Simulation summary

With PET-OMAD-S (machine-learned potential), we obtain for Nb$_5$Ga$_3$ in I4/mcm, #140 a mean atomic volume of 16 Å^3/atom. Experiment gives it a volume of 16.78 Å³/atom (diffraction).
With PET-OMAD-S (machine-learned potential), we obtain for HfTi$_7$S$_8$ in P$\bar{6}$m2, #187 a mean atomic volume of 15 Å^3/atom.
With SevenNet-l3i5 (machine-learned potential), we obtain for Mg$_3$In$_2$Ga in Cmmm, #65 a mean atomic volume of 22 Å^3/atom.
With DFT-PBEsol, we obtain for Y$_4$ScGa$_3$C$_4$O$_4$ in Pm, #6 a mean atomic volume of 14 Å^3/atom.
With MACE-MPA-0 (machine-learned potential), we obtain for Cs3Bi3S3Te2Se in Cm a mean atomic volume of 36 Å^3/atom.
Calculations on BiTeSe4 in P2/m with rVV10 yield a mean atomic volume of 29 Å^3/atom.
With r2SCAN+rVV10, we obtain for rock-salt cadmium sulfide a mean atomic volume of 20 Å^3/atom. Experiment gives CdS (F-43m) a volume of 24.81 Å³/atom (diffraction).
Calculations on LaPtGa$_2$Al$_4$ in P4/mmm, #123 with DFT-r2SCAN yield a mean atomic volume of 19 Å^3/atom.
With SevenNet-l3i5 (machine-learned potential), we obtain for Sc$_2$InSi$_2$ in P4/mbm, #127 a mean atomic volume of 19 Å^3/atom.
With DFT-PBEsol, we obtain for TaPd$_2$Cu in P4/mmm, #123 a mean atomic volume of 14 Å^3/atom.
Calculations on strontium yttrium oxide in Fd$\bar{3}$m, #227 with DFT-r2SCAN yield a mean atomic volume of 17 Å^3/atom. Measurements on SrY2O4 (Pnma) find a volume of 14.58 Å³/atom (diffraction).
With DFT-r2SCAN, we obtain for V3C2 in Cmcm a mean atomic volume of 10 Å^3/atom.
With DFT (LDA), we obtain for Zn$_3$Ga$_5$ in R$\bar{3}$m, #166 a mean atomic volume of 16 Å^3/atom.
Calculations on Ca2Ti2SnO8 in C2/m with DFT-HSE06 yield a mean atomic volume of 13 Å^3/atom.
Calculations on K$_5$CuBi$_2$ in R$\bar{3}$m, #166 with BEEF-vdW yield a mean atomic volume of 40 Å^3/atom.
With DFT-r2SCAN, we obtain for Cu2HgSnSeS3 in Cm a mean atomic volume of 22 Å^3/atom.